Simulation summary

AgPd3Ca2 (R-3m), neutral Ag vacancy (VAg), 24-atom cell, from the pure elements
functional: r2SCAN
ΔEf: 1.40 eV

TaLa2NaO6 (R3)
functional: PBEsol
lattice constant a: 5.826 angstrom
c-axis lattice parameter: 14.32 angstrom

MgPb4Se5 (I4)
functional: PBEsol
me*: 0.18 m₀

Ti3Hf2C4 (C2/m), B substitutional on C (BC) (next to 1 Hf and 5 Ti), 1 in 12
functional: N12
remark: doubtful: it includes the strain energy of another functional's geometry
substitution energy: 0.81 eV

In4Au2Cu2AgPd3 (P3m1)
functional: SevenNet-0 (machine-learned potential)
E_form: -0.22 eV/atom

InSrBa2 (P4/mmm)
functional: r2SCAN
electronic density of states near the Fermi level (within about 0.4 eV): 0.988 states/eV per atom

AgRh3Sr2Sb4 (P-4m2)
functional: HSE06
electronic density of states near the Fermi level (within about 0.4 eV): 0.406 states/eV per atom
VRH shear modulus G: 26.98 GPa
Hill-averaged Young's modulus: 73.77 GPa
C11: 144.4 GPa
C12: 50.82 GPa
C13: 77.73 GPa

Hf3ZrNi4Ga2Bi2 (C2)
functional: PBEsol
E_form: -0.54 eV/atom

IrW (Cmmm)
functional: PBEsol
atomic volume: 14.9 Å³ per atom
observed: IrW (Pmma): volume = 14.78 Å³/atom (diffraction)

HfZr2TiS8 (P2), sheet, 2 layers
functional: HSE06+D3
⟨dNN⟩: 2.478 angstrom
separation of the outermost nuclei along the surface normal: 8.904 angstrom
average spacing between neighboring layers: 5.987 angstrom

Zn4Cu4Hf (I4/mmm)
functional: r2SCAN
lattice constant a: 8.442 angstrom
c-axis lattice parameter: 3.471 angstrom
crystallographic density Dx: 9.320 g/cc
⟨dNN⟩: 2.592 angstrom
minimum nearest-neighbour distance: 2.522 angstrom

GaCu2AgS4 (I-42m), Cl substitutional on S (ClS), 1 in 16
functional: PBEsol
electronic density of states near the Fermi level (within about 0.4 eV): 0.564 states/eV per atom